Computed values

crystal & space group & measured & functional & atomic volume [Å³/atom] \\
\hline
monoclinic Hf2Zr4Pt3AuNi2Al6 & Cm & - & GGA-PBEsol & 16.9 \\
Mn2Pt10AsP & I4/mmm & - & SevenNet-l3i5 (machine-learned potential) & 15.7 \\
rhombohedral In3Se3S & R-3m & - & r²SCAN & 26.8 \\
K3Ba6BiSb2O3 & C2/m & - & r²SCAN & 31.0 \\
orthorhombic CdTiAlGa & Pmm2 & - & HISS & 16.6 \\
orthorhombic ordered Cd0.2Zn0.8S0.4Se0.6 & Imm2 & - & Stillinger-Weber (force field) & 22.6 \\
tetragonal MoRh3Al2 & P4/mmm & - & r²SCAN & 13.6 \\
tetragonal Rb2TeO2F4 & I4/m & - & SevenNet-l3i5 (machine-learned potential) & 20.8 \\
Cs2CdAsH & P21/m & - & HSE & 35.3 \\
orthorhombic Ti4Ag3Au3 & Cmmm & - & r²SCAN & 17.1 \\
orthorhombic Y2S3 & Pnma & Y2S3 (P21/m): volume = 23.57 Å³/atom (293 K, diffraction) & MACE-MPA-0 (machine-learned potential) & 21.9 \\
monoclinic Ge2SnCl8 & C2/m & - & vdW-DF-cx & 26.0 \\